crystal; space group; system; expt.; theory; remark; result
monoclinic NbWSi₄; #12; -; -; WC; -; density of states within about 0.2 eV of the Fermi level 0.265 states/eV per atom
tetragonal Hf₂CS₂; #139; -; -; PBE+D3(BJ); -; "lattice constant a 4.330 Å; lattice constant c 10.51 Å; density 7.303 g/cm³; mean distance to the nearest neighbour 2.369 Å"
NiAs-type iron(II) sulfide; -; at the lattice parameters of FeSe; unstrained FeS (hexagonal troilite, P-62c): band gap 0.04 eV; SCAN; -; calculated band gap 0.00 eV
ScZnAlO4; R3m; -3% biaxial strain in the (0001) plane; -; PBEsol; -; strain normal to the (0001) plane 2.538 %
Al3B5Sb8; Imm2; -; -; LDA; -; formation energy 0.60 eV per atom
SnO2; P6222; -; SnO2 (rutile, P42/mnm): band gap 3.7 eV; HSE06; -; calculated band gap 3.72 eV
trigonal ZrMoCN; #156; -; -; r2SCAN; doubtful: it includes the strain energy of another functional's geometry; formation energy -0.54 eV per atom
orthorhombic Pb₂BiNbO₆; #25; -; -; r²SCAN+rVV10; doubtful; hole mass (harmonic mean over directions) 1.433 m_e
Bi₃SbTe₆; -; freestanding sheet; -; r2SCAN; -; ionization energy 5.37 eV
orthorhombic germanium difluoride; #62; -; -; PET-OMat-S (machine-learned potential); doubtful: it includes the strain energy of another functional's geometry; energy relative to the P212121 structure 12.90 meV/atom
orthorhombic lead hafnate; #38; ε_biax = +2.4% in the (100) plane, all other strains zero; unstrained PbHfO3 (perovskite, Pbam): band gap 3.4 eV (optical measurement); PBEsol; -; calculated band gap 2.61 eV
rhombohedral MgZnSe₂; #160; -; -; PBEsol; -; "lattice constant a 4.084 Å; lattice constant c 20.13 Å; density 4.242 g/cm³; mean distance to the nearest neighbour 2.473 Å"
monoclinic ZrTi₇N₄; #8; biaxially strained by -2% in the (001) plane; -; PBEsol; -; volume 12.3 Å³ per atom
Ga2NP; Pm; -2% biaxial strain in the (100) plane; -; MACE-MPA-0+D3(BJ) (machine-learned potential); -; volume 15.0 Å³ per atom
cubic Cs₂PbGeI₆; #225; biaxially strained by +2% in the (001) plane; -; HSE06@PBE; -; calculated smallest direct gap 1.248 eV
monoclinic MgZn₄O₅; #12; +1.5% strain applied along the [001] axis; Zn0.8Mg0.2O (alloy, wurtzite, P63mc): optical gap 3.75 eV (film, 300 K, nominal composition, Mg fraction 0.1725 by EDX, Tauc plot of absorption); HSE06@PBE; -; calculated band gap 3.17 eV
tetragonal Sr₄MgTi₃O₁₀; #139; -; -; PBE; -; "density of states within about 0.4 eV of the Fermi level 0.271 states/eV per atom; spin polarisation near the Fermi level 18.05 %; largest spin moment on one atom 0.380 μB"
rhombohedral SnGeSSe; #160; -; -; PBE; -; formation energy -0.31 eV per atom
orthorhombic Cs₂Au₂Br₅Cl; #42; biaxially strained by -1.5% in the (001) plane; -; PET-OMat-S (machine-learned potential); -; volume 36.0 Å³ per atom
Mn6InGaC2; P4/mmm; -3% biaxial strain in the (001) plane; -; AM05; -; magnetic moment 0.96 μB per atom
tetragonal LuGe₂TaO₆; #123; -; -; PBEsol; -; "density 7.309 g/cm³; mean distance to the nearest neighbour 2.131 Å; lattice constant a 4.074 Å; lattice constant c 8.174 Å; mean distance from the Lu site to its 6 nearest neighbours 2.071 Å"
CuAu-ordered InGaP₂; -; -; -; PET-OMat-S (machine-learned potential); -; lowest optical phonon at the zone centre (negative if imaginary) 76.68 cm⁻¹
trigonal InGaAlSb₃; #156; +2.25% strain applied along the [11̄00] axis; -; LDA; doubtful: it includes the strain energy of another functional's geometry; energy relative to the unstrained cell 6.015 meV/atom
cubic Pr₃InO; #221; -; -; PBEsol; -; "density of states within about 0.2 eV of the Fermi level 5.093 states/eV per atom; spin polarisation near the Fermi level 88.83 %; largest spin moment on one atom 2.064 μB"